{"formula": "MgZn2O3", "sg": "P3m1", "case": "neutral Mg vacancy (site 2 of 2), 36-atom cell", "xc": "optB86b-vdW", "remark": "doubtful: the moment doesn't fit the electron count, so bands are partly filled on this k-mesh", "calculated largest Eg near the Fermi energy [eV]": 1.482, "calculated gap between the highest occupied and lowest unoccupied levels [eV]": 0.000, "experiment": "MgZn2O3 (alloy, P63mc): band gap = 3.99 eV (film, optical transmission)"}
{"formula": "WMo", "sg": "Pmmm", "case": "(001) surface, 15.6 Å film", "xc": "GGA-PBE", "remark": "doubtful: it includes the strain energy of another functional's geometry", "γ_surf [J/m^2]": 3.1}
{"formula": "tungsten disulfide", "sg": "P63/mmc", "case": "nanosheet, layer count 2", "xc": "HSE06", "electron affinity (EA) [eV]": 3.7, "experiment": "WS2 (R3m): electron affinity = 3.62 eV (film, 1 layer, inverse photoemission with UPS)"}
{"formula": "TiMoSSe3", "sg": "P3m1", "case": "neutral vacancy on the titanium sublattice (V_Ti) (next to 6 Se), 36-atom supercell, referenced to the pure elements", "xc": "PET-MAD-S 1.6 (machine-learned potential)", "remark": "doubtful: it includes the strain energy of another functional's geometry", "E_f [eV]": 5.1}